Calculated properties

compound; space group; case; functional; remark; magnetization M [Bohr magnetons per atom]; experiment
CrHf4CN4; R3m; -; PBEsol; -; 0.21; -
Fe2BiTiO6; R3; -; r2SCAN; -; 0.00; -
CoLi2Cl4; Cmmm; -4.5% biaxial strain in the (001) plane; r2SCAN; -; 0.43; unstrained CoLi2Cl4 (Cmmm): saturation moment per atom 0.34 μB (powder, in a saturating field, 2.5 K, SQUID magnetisation at 70 kOe)
NiMnCoRu; Pmmm; -; PBE; doubtful; 0.66; -
Ru2CoRh; Pmm2; -; r2SCAN; not the ground state; 0.48; -
hcp nickel; P63/mmc; started as hcp; PBEsol; -; 0.61; Ni (Fm-3m): saturation moment per atom 0.606 μB (extrapolated to 0 K)
PbMnSTe; R3m; -; PBE; not the ground state; 1.25; -
Zn12MoW; R-3m; -; PW91; -; 0.03; -